| Crystal | Space group | Case | observed | Theory | Remark | Result |
|---|---|---|---|---|---|---|
| initially clean Pt(111) after adsorption of 22.5 O atoms per nm² | - | 0.80 nm² surface cell | - | r2SCAN+rVV10 | a rebuilt layer, which a real surface needn't reach; from a provisional projection; r2SCAN+rVV10's magnetism here may be an artefact | mean O-Pt ICOHP for added O bonded to 3 Pt -3.18 eV; ICOBI_avg (O–Pt) for added O with 3 O–Pt bonds 0.45 |
| [Zn(NCS)(H2O)5]⁺(aq) | - | octahedral, singlet, ligand bound by 1 N; ligand, in any protonation state: thiocyanate | - | ωB97M-V/SMD//B3LYP-D4 with no outer waters | - | ligand N–Zn Wiberg bond order 0.20; smallest WBI between Zn and a coordinated water molecule 0.10; max Wiberg BO for Zn–aqua bonds 0.11 |
| glassy InGaZnO4 | - | O atom (bonded to 1 Ga and 2 Zn; to 1 Ga and 3 Zn without the defect; 3.80 Å from the defect) at interstitial H (charge -1; as a hydroxyl; nearest metals Zn at 2.2 Å, Ga at 2.4 Å, Ga at 2.6 Å, In at 2.7 Å and Ga at 3.1 Å) | - | r²SCAN | such values missed their lab check; a learned potential made the glass; the structure isn't a minimum in HSE06; metals trap two of the electrons, and in HSE06 such forms are almost never as stable as charge +1; includes a lasting rearrangement of the glass | oxygen-17 quadrupolar coupling C_Q 4.20 MHz; quadrupole asymmetry parameter η 0.69 |
| SiH3 adsorbed on TiN(111) terminated by a NH monolayer that continues the N sublattice | - | molecularly adsorbed at 1.08 per nm² | - | vdW-DF2 | an idealized termination | shortest Si-N bond length between adsorbate and surface 1.76 Å |
| bare Cu(111) | - | reaction Ta(NMe2)5 → C10H29N5Ta* + H* (by C-H scission; Ta(NMe2)5 = pentakis(dimethylamido)tantalum) at a full inhibitor layer of butanethiol (bound by BuSH → C4H9S* + ½ H2; 6.1 per nm²), less one molecule per cell,, 1.48 nm² cell, gas at 10 Pa | - | transition-state theory on optB88-vdW//r2SCAN+rVV10 | not checked against measurements; a surface atom is drawn up, over an unknown barrier; from a constrained structure, not a true saddle; the final products' energy is unknown; with estimated vibrations | log10(net TOF / s⁻¹) at 150 °C, without competing reactions -28.4; log10(net TOF / s⁻¹) at 250 °C, without competing reactions -23.3; log10(net TOF / s⁻¹) at 350 °C, without competing reactions -19.8 |
| HfO2(001) (monoclinic phase, bare surface) | - | etch step *OH + *OH → *O + H2O(g) (H2O forming from OH and a neighbouring OH; once the site has reacted with 2 HBr), 1.06 nm² surface cell | - | rev-vdW-DF2//r2SCAN+rVV10 | not checked against measurements; the initial surface may have a lower form; the surface is metastable, as it has a lower form | activation energy 1.28 eV; overall activation energy with desorption included, taken as the largest climb from any state to a later one 1.66 eV |
| diamond cubic silicon | - | C_i–Sb_Si, charge 0, spin 1/2, about Cs symmetry, nucleus: Si with 1 C at 1.77 Å and 2 Si at 2.29 Å, with the most spin | - | HSE | the isotropic part lacks core polarization | smallest-magnitude principal value of the ²⁹Si hyperfine tensor -82.4 MHz; ²⁹Si A-tensor principal component of second-largest magnitude -82.8 MHz; ²⁹Si principal hyperfine coupling constant of largest magnitude -208 MHz |
| H interstitial in 5:1:3 (In:Ga:Zn) amorphous In-Ga-Zn oxide | - | q = -1, O–H configuration, O bonds to Ga/Zn/In of 1.95/1.96/2.43 Å, second-shortest H–O distance 1.38 Å | - | r²SCAN | a learned potential made the glass; this method's wavenumbers just missed their lab check | O-H stretching frequency in the harmonic approximation 1649 1/cm; O-H bond length 1.082 Å; H Bader charge 0.62 e |
| amorphous SiO2 with 4.1 OH per nm² | - | reaction [C5H13O2Si]* + Ru(tmm)(CO)3 → [C5H13O2Si]Ru(tmm)(CO)2* + CO (Ru(tmm)(CO)3 = tricarbonyl(trimethylenemethane)ruthenium) at a full inhibitor layer of trimethoxy(propyl)silane (bound by Si(nPr)(OMe)3 + H* → SiC5H13O2* + CH4O; 2.8 per nm²), less one molecule per cell,, 1.45 nm² cell, gas at 10 Pa | - | transition-state theory on optB88-vdW//r2SCAN+rVV10 | not checked against measurements; an unconfirmed saddle; one patch of a glass that a learned potential made; the slab has a lower form; with estimated vibrations | base-10 logarithm of the unimolecular rate constant from the adsorbed state in s⁻¹ at 250 °C -7.7 |
| HF-assisted hydrolysis of the Si–O bond in the SiO2 cluster model Si(OH)F2-OSiH3 in aqueous solution | - | 3 additional explicit waters, etchant concentration 1 mol/L, associative mechanism, alternative to the lowest-energy path located | - | PBE0-D3(BJ)/SMD//B3LYP-D4 | this method missed its lab check | maximum Gibbs energy rise from the reactants or any minimum to a later transition state at 25 °C 57.1 kJ/mol |
| bare Ru(0001) | - | S atom (bonded to 3 O and C) of intact adsorbed MeSO3H, coverage 0.99 per nm² | - | PBEsol ΔSCF on r2SCAN+rVV10 geometries | its lab check passed, but had no case like this; at best metastable, as a reacted form is lower | EB(S 2p3/2) (EF = 0, calibrated to one experimental line) 168.78 eV |
| (11-22)[1-100] symmetric tilt grain boundary in AlB2-type TiB2 | - | - | - | PBEsol + Landauer transport | the same calculation in r2SCAN missed its lab check on pure metals' clean boundaries | areal resistance 4.34 fΩ m²; average probability of electron reflection 58.3 %; Landauer conductance per unit area 0.1342 ×10¹⁵ S/m² |
| amorphous indium gallium zinc oxide with an atomic ratio of In:Ga:Zn = 2:1:2 | - | In atom (bonded to 4 O; to 5 O without the defect; 3.00 Å from the defect) at an O vacancy (charge +2; the missing O was bonded to 1 In, 1 Ga and 1 Zn; nearest metals Zn at 2.3 Å, Ga at 2.7 Å, In at 3.0 Å, In at 3.1 Å and Ga at 3.4 Å) | - | HSE06 on r2SCAN geometries | such values missed their lab check, which had only other elements; a learned potential made the glass | ¹¹⁵In NMR quadrupolar coupling parameter C_Q -336 MHz |
| Tm-doped tetragonal (P42/nmc) HfO2 with Tm on 12.5% of cation sites and compensating vacancies on 3.12% of O sites | - | zero external stress, random alloy modelled by one Hf28Tm4O62 SQS | - | r2SCAN+rVV10 | not checked against measurements; the tetragonal cell is distorted, and is tetragonal only on average; the atoms moved further after the cell was relaxed, which leaves some stress; nearer to cubic than to tetragonal | minimum pseudocubic lattice parameter 5.096 Å; bpc (apc ≤ bpc ≤ cpc) 5.104 Å; largest of the three pseudocubic cell lengths 5.115 Å |
| ruthenium aluminide | Pm-3m, no. 221 | - | formation enthalpy -124.1 kJ/mol, or -0.6431 eV/atom (powder, direct synthesis calorimetry) | optB86b-vdW on r2SCAN geometries | - | heat of formation -0.63 eV/atom |
| the gas-phase reaction WBr6 + SiH4 → WHBr5 + SiH3Br | - | - | - | CCSD(T)//PBE0-D3(BJ) | not checked against measurements | enthalpy of reaction at 298 K -24.3 kJ/mol |
| a-Si3N4 with 4.3 NH2/nm² and 4.3 NH/nm² | - | reaction BuCCH → C6H10* (in which the surface's Si-N bond parts; BuCCH = 1-hexyne), at a gas pressure of 10 Pa, in a 1.16 nm² simulation cell | - | transition-state theory on rev-vdW-DF2//r2SCAN+rVV10 | this method missed its lab check on sticking probabilities; its edge-sharing tetrahedra may be unusually reactive; one patch of a glass that a learned potential made; the slab has a lower form; with estimated vibrations | base-10 logarithm of the unimolecular rate constant from the adsorbed state in s⁻¹ at 250 °C -8.8 |
| reaction TiHCpCl2* + H* → TiCpCl2* + H2* on Al-terminated γ-TiAl(110) | - | - | - | harmonic transition-state theory on rev-vdW-DF2 | this method missed its lab check on barriers; only an estimate, as no saddle converged | log10 of the site-normalized forward rate constant in s⁻¹ at unit coverages, 200 °C 2.5; log10 of the site-normalized forward rate constant in s⁻¹ at unit coverages, 300 °C 4.3; log10 of the site-normalized forward rate constant in s⁻¹ at unit coverages, 400 °C 5.7; base-10 logarithm of the per-site reverse rate constant in s⁻¹ at 300 °C and unit coverages 8.4 |
| a-In-Zn-O (cation ratio In:Zn = 1:2) | - | O atom (bonded to 1 In and 3 Zn; 3.19 Å from the defect) at interstitial H (charge +1; as a hydroxyl; nearest metals Zn at 2.4 Å, Zn at 2.6 Å, Zn at 2.6 Å, In at 2.7 Å and In at 2.8 Å) | - | LAK on r2SCAN geometries | such values missed their lab check; a learned potential made the glass | oxygen-17 quadrupolar coupling C_Q 2.12 MHz |
| clean Ta(110) | - | ordered monolayer of the thiol C10H5F17S (R-SH → RS* + ½ H2, R = 1H,1H,2H,2H-perfluorodecyl), surface density 3.72 molecules per nm², 2 in each cell | - | optB88-vdW on rev-vdW-DF2 geometries | not checked against measurements; noisy by about 0.05 eV | substrate workfunction (WF) before SAM deposition 4.99 eV |
| polar orthorhombic (Pca21) ZrO2 with Sc on 6.25% of the cation sites and compensating vacancies on 1.56% of the O sites | - | (111) film, equibiaxial strain -2%, one SQS realization, cell contents Zr30Sc2O63 | - | LDA | not checked against measurements | average low-frequency dielectric constant at constant strain 23.7; static dielectric constant normal to the film at fixed strain 24.1; mean optical dielectric constant 5.45; clamped static relative permittivity along a (long axis) 20.1; ε22^S (static) 24.4; clamped static relative permittivity along the polar axis c 26.5 |
| wurtzite GaN | P63mc | Al on Ga's site next to a vacancy of Ga, charge -1, spin 1, about C1 symmetry, nucleus: Ga with 4 N at 1.92 to 1.96 Å, 1.92 Å from the atom with the most spin, the 3rd highest in isotropic coupling's size of 3 such | - | PBEsol on HSE06 geometries | the isotropic part lacks core polarization | A_iso(⁶⁹Ga) -38.7 MHz; Ga-69 dipolar hyperfine constant A_dip (A∥ = A_iso + 2A_dip) 0.64 MHz |
| adsorbate-free β-Ga2O3(010) | - | ligand transfer O* + MoF6 → O-MoF5* + F*, which hands F to a top Ga atom (originally bonded to 3 O), 1.37 nm² surface cell | - | r2SCAN+rVV10 | the surface is metastable, as it has a lower form | F-Ga separation at the saddle point (bond formed in the reaction) 1.76 Å; Mo-O separation at the saddle point (bond formed in the reaction) 2.01 Å; interatomic Mo-F distance in the activated complex (bond cleaved by the reaction) 2.93 Å; lower limit of the imaginary vibrational frequency at the transition state 59 1/cm |
| Bi-doped Si3Ge (P-4m2, 1.5×10²¹ cm⁻³, 4.17% of Si sites substituted) | - | ordered alloy, periodic array of neutral dopants, site beside 2 Si and 2 Ge, at the undoped r2SCAN lattice, site symmetry mm2, no spin-orbit coupling | - | r²SCAN | not checked against measurements; another form is close in energy, and other methods may prefer it | number of free electrons per dopant atom 1 |